Calculated properties

formula  space group  case  theory  remark  result  measured
trigonal ordered W0.5Mo0.5S0.5Se1.5  P3m1  -  PBE+D3(BJ)  -  formation energy per atom -0.72 eV per atom  -
hexagonal W2Cr5N7  P-6m2  -  PET-OMat-S (machine-learned potential)  -  mean atomic volume 8.9 Å³/atom  -
CaZn2O3  R3  at 5 GPa  PBEsol  -  a-axis length 5.774 Å; c-axis lattice parameter 15.98 Å; density ρ 4.726 g/cm3; avg. NN distance rNN 1.981 Å; mean bond length between the Ca site and its 4 nearest neighbours 2.180 Å  -
LaCuSTe  P21/c  +1.5% biaxial strain in the (010) plane  PBEsol  -  mean atomic volume 23.1 Å³/atom  unstrained LaCuSTe (P21/c): volume = 23.46 Å³/atom (153 K, diffraction)
monoclinic PtNiAl2  P21  -0.8% (010) biaxial strain  SCAN  doubtful  electronic DOS in a window of about ±0.2 eV centered on the Fermi energy 0.189 states/eV per atom  -
WReS3Se  -  two-dimensional crystal  r²SCAN  doubtful  WF 4.17 eV  -
orthorhombic TiTa  Cmmm  -  PBEsol  -  formation energy per atom 0.06 eV per atom  -
trigonal HfZr2CN2  P3m1  -  MACE-MPA-0 (machine-learned potential)  -  mean atomic volume 12.3 Å³/atom  -